DFT results

## RbUO<sub>3</sub>Cl in P2<sub>1</sub>/m, monoclinic, +1% uniaxial strain along [100]
PBEsol results
lowest Γ-point phonon frequency excluding acoustic modes (imaginary reported as negative): 37.35 cm^-1
direction-averaged optical dielectric constant: 3.623
orientationally averaged refractive index in the long-wavelength limit: 1.903

## Co<sub>2</sub>TaSi<sub>2</sub> in I4/mmm, tetragonal, -2.4% biaxial strain in the (100) plane
PBEsol results
density of electronic states g(E) within roughly 0.2 eV on either side of the Fermi level: 0.511 states/eV per atom
energy relative to the unstrained structure: 18.85 meV per atom
half-trace of the in-plane stress tensor (compression negative): -10.31 GPa

## Zr<sub>2</sub>Sn<sub>2</sub>FeCo in P42<sub>1</sub>2, tetragonal
r²SCAN results
remark: doubtful
enthalpy of formation: -0.31 eV/atom

## MgLaYAl in P42/mmc
revTPSS results
remark: doubtful: it includes the strain energy of another functional's geometry
configurational energy (F-43m ordering taken as zero): 19.40 meV per atom

## Hg<sub>3</sub>Zn<sub>2</sub>S<sub>2</sub>Te<sub>3</sub> in Imm2, orthorhombic
r²SCAN results
remark: doubtful: the gap is so narrow that the bands may be crossed or inverted
calculated minimum direct band gap: 0.098 eV

## Pt<sub>2</sub>In in P6<sub>3</sub>/mmc, hexagonal
optB88-vdW results
remark: doubtful: it includes the strain energy of another functional's geometry
enthalpy of formation: -0.31 eV/atom

## NiAs-type magnesium telluride, +3% biaxial strain in the (0001) plane
LDA (VWN) results
CBM effective mass: 0.27 m_e

## Ni<sub>3</sub>AuSn<sub>2</sub> in P6<sub>3</sub>/mmc, hexagonal, +1.5% biaxial strain in the (0001) plane, other dimensions held
PBEsol results
density of electronic states g(E) within roughly 0.4 eV on either side of the Fermi level: 0.551 states/eV per atom
energy relative to the unstrained structure: 7.377 meV per atom
half-trace of the in-plane stress tensor (compression negative): 4.752 GPa

## Mg2KAlTe4 in I-42m
PBEsol results
remark: doubtful: it relaxed to a cell whose proportions differ from the given one's by over 8%
V/N: 33.2 Å^3/atom

## PbIn<sub>2</sub>O<sub>4</sub> in R-3m, rhombohedral
SCAN+rVV10 results
density of electronic states g(E) within roughly 0.2 eV on either side of the Fermi level: 0.115 states/eV per atom

## NaBaLaBr6 in P3, +0.5% biaxial strain in the (0001) plane
HSE06 results
calculated minimum direct band gap: 5.176 eV
energy relative to the unstrained structure: 0.167 meV per atom
half-trace of the in-plane stress tensor (compression negative): 0.178 GPa

## MgCdY<sub>6</sub>Zn<sub>4</sub> in P4/mmm, tetragonal
MS-PBEl results
remark: doubtful: it includes the strain energy of another functional's geometry
enthalpy of formation: -0.33 eV/atom

## TaVCo<sub>3</sub>Cu in R3m, rhombohedral
PET-OMat-S (machine-learned potential) results
remark: without LO-TO splitting
maximum zone-center phonon frequency (no LO-TO splitting): 407 cm^-1

## Ir<sub>2</sub>CoNiAl<sub>4</sub> in P4mm, tetragonal
PET-OMat-S (machine-learned potential) results
lowest Γ-point phonon frequency excluding acoustic modes (imaginary reported as negative): 85.25 cm^-1

## VMo3S7Se in P3m1, on the lattice of NbMo3S7Se
rVV10 results
compression modulus: 47 GPa

## Rb3CrH6 in Fm-3m
PBEsol+SOC results
net magnetic moment μ: 0.30 μ_B/atom

## KInSe<sub>2</sub> in I-42d, tetragonal
HSE06 results
calculated minimum direct band gap: 2.367 eV
experimental value: KInSe2 (C2/c): band gap 2.71 eV (film, UV/visible spectroscopy)

## NaAu3ZrTe4 in P-42m
LDA results
hole conductivity effective mass (directional harmonic mean): 0.562 m_e

## Sr<sub>2</sub>IrCd<sub>2</sub> in C2/m, monoclinic
MACE-MPA-0 (machine-learned potential) results
enthalpy of formation: -0.27 eV/atom

## FeCo<sub>3</sub>Pd in Imm2, orthorhombic
MACE-MPA-0 (machine-learned potential) results
V/N: 12.2 Å^3/atom

## Na<sub>2</sub>HF in P4/mmm, tetragonal
r2SCANh results
calculated minimum direct band gap: 6.293 eV
median energy of optical transitions: 9.104 eV

## CdHgSTe in P3m1, trigonal, +1.5% biaxial strain in the (11-20) plane
r²SCAN results
remark: without LO-TO splitting
maximum zone-center phonon frequency (no LO-TO splitting): 229 cm^-1

## Ba<sub>3</sub>Ag<sub>3</sub>AlCd<sub>2</sub>Ge<sub>6</sub> in F222, orthorhombic
r²SCAN results
enthalpy of formation: -0.41 eV/atom

## Ru2Al3 in I4/mmm, -0.75% uniaxial strain along [100]
r²SCAN results
remark: doubtful: the average over energy may be far from the value at the Fermi level itself, and can even change the other way
density of electronic states g(E) within roughly 0.2 eV on either side of the Fermi level: 0.234 states/eV per atom

## LuAlO3 in R3m, on the lattice of BiAlO3
Hartree-Fock results
median energy of optical transitions: 19.80 eV

## Au2Mn in I4/mmm
LDA results
net magnetic moment μ: 1.28 μ_B/atom
experimental value: saturation moment per atom 1.13 μB (tetragonal, in a saturating field, field-induced ferromagnetic state, fields up to 300 kOe, pulsed-field magnetization)

## CuZrP<sub>2</sub> in P4/nmm, tetragonal
PBEsol results
enthalpy of formation: -0.87 eV/atom

## anti-K2NiF4-type K<sub>4</sub>OBr<sub>2</sub>, +3% uniaxial strain along [110]
vdW-DF-cx results
V/N: 31.9 Å^3/atom
experimental value: unstrained K4OBr2 (I4/mmm): volume 31.25 Å³/atom (diffraction)

## Ca<sub>2</sub>RuPdZn in Imm2, orthorhombic
PET-OMat-S (machine-learned potential) results
compression modulus: 66 GPa

## indium(III) chloride, 2D sheet, on the lattice of InBr3
LDA results
E<sub>vac</sub> − E<sub>CBM</sub>: 4.83 eV

## Cd<sub>8</sub>SeTe<sub>7</sub> in Pmm2, orthorhombic
HISS results
calculated energy band gap: 1.76 eV

## Hf4SnS3Se7 in P3m1, +1.6% uniaxial strain along [1-100]
PBE0 results
calculated minimum direct band gap: 2.586 eV